Simulation summary

Crystal, Symmetry, System, observed, Method, Result
BaMoO4, P21/m, -, -, r2SCAN, shortest Mo–X distance (X any atom) 1.761 Å
Zr3TiO8, P-43m, -1.6% biaxial strain in the (001) plane, -, r2SCAN, average volume per atom 10.7 Å³/atom
L10 NiFe, P4/mmm, -, volume 11.49 Å³/atom (diffraction), r2SCAN, average volume per atom 11.2 Å³/atom
YMn2SiP, I4mm, -, -, r2SCAN, N(E) within ~0.2 eV of EF 0.326 states/eV per atom; spin polarization near the Fermi level 5.09 %; maximum local spin moment 2.248 Bohr magnetons
Zr2PdAl3, R-3m, +1.5% uniaxial strain along [1-100], -, HSE06, average volume per atom 17.4 Å³/atom
rock-salt SrO, -, +2.4% shear strain between [001] and [110], -, N12, softest optical mode frequency at q = 0 (negative if unstable) 199.4 cm-1
Au8SnSi, P-42m, -, -, LDA, average volume per atom 18.7 Å³/atom
TaTiN, P4/nmm, -, -, PBEsol, N(E) within ~0.2 eV of EF 1.025 states/eV per atom
rock-salt YN, -, -3% uniaxial strain along [001], unstrained YN (Fm-3m): volume 14.50 Å³/atom (diffraction), HSE06, average volume per atom 14.3 Å³/atom
Gd3As2Bi, P-3m1, -, -, r2SCAN, N(E) within ~0.2 eV of EF 0.151 states/eV per atom; spin polarization near the Fermi level 28.10 %; polycrystalline shear modulus in the Voigt-Reuss-Hill approximation 44.29 GPa; isotropic Young's modulus in the Voigt–Reuss–Hill (VRH) scheme 109.7 GPa; C11 122.9 GPa; C12 35.78 GPa
FeOsC8O8, C2/m, -, -, r2SCAN+rVV10, average volume per atom 14.4 Å³/atom
SnB2ZrS3O3, P1, -, -, r2SCAN, mh* (harmonic average over directions) 1.427 m₀